First-principles data

When a neutral vacancy on the La sublattice in Ni2LaB2C (I4/mmm, tetragonal) (relative to the pure elements, supercell of 30 atoms) is calculated with PET-OMat-S (machine-learned potential), the E_f is 4.28 eV.
When the (111) vacancy-ordered double perovskite Rb2TeCl6 surface (slab thickness = 18.3 Å) is calculated with r2SCAN, the electron affinity (EA) is 3.44 eV.
In experiments on bulk LiCl (Fm-3m), the band gap is 9.4 eV. When the (11-20) wurtzite LiCl surface (slab thickness = 11.8 Å) is calculated with vdW-DF-cx, the computed energy band gap is 5.92 eV.
We ran WC on Si incorporated on the Ga sublattice in GaAu (Pnma, orthorhombic) (with 6.25% silicon) (remark: doubtful: the k-mesh, or the interpolation on it, may be too coarse) and found that its DOS near EF (about ±0.4 eV) is 0.271 states/eV per atom.